First-principles data

[r2SCAN] Al2As3Ga2Sb (Fmm2): volume = 24.3 Å³/atom
[rSCAN] bcc gold: volume = 17.8 Å³/atom; vs measured: Au (Fm-3m): volume = 16.88 Å³/atom (293 K, diffraction)
[SG4] RbIBrCl (R3m): volume = 35.9 Å³/atom
[OFR2] Pt2SSe (Fmmm), -2.25% uniaxial strain along [100]: volume = 19.7 Å³/atom
[PET-OMat-S (machine-learned potential)] AlAs2Ga3Sb2 (Pm): volume = 26.8 Å³/atom
[r2SCAN] MgO2Zn (P3m1), 4 + 4 superlattice: volume = 11.8 Å³/atom
[MS-PBEl] antifluorite lithium oxide: volume = 8.1 Å³/atom; vs measured: volume = 8.22 Å³/atom (diffraction)
[vdW-DF3-opt1] AlC2Mo2Ti MAX phase: volume = 12.0 Å³/atom
[TPSS] FrAgHgS2 (I-4m2): volume = 27.7 Å³/atom
[r2SCAN] AsBiRh2Ti2 (P-4m2): volume = 18.4 Å³/atom
[PET-MAD-S 1.6 (machine-learned potential)] Ca2F6Hg (Immm): volume = 13.8 Å³/atom
[r²SCAN+SOC] CaSbSc (P4/nmm): volume = 27.2 Å³/atom
[PBEsol] CaSe4Sn3 (Pm-3m): volume = 26.1 Å³/atom
[PBEsol] ilmenite-type magnesium metagermanate, +3% biaxial strain in the (10-10) plane: volume = 10.2 Å³/atom; vs measured: unstrained MgGeO3 (R-3): volume = 9.67 Å³/atom (diffraction)
[MS0] sodium tetrafluoroaurate (I4/mcm): volume = 13.8 Å³/atom; vs measured: volume = 13.90 Å³/atom (diffraction)
[PET-OMat-S (machine-learned potential)] Co5Mo (P-62m): volume = 11.3 Å³/atom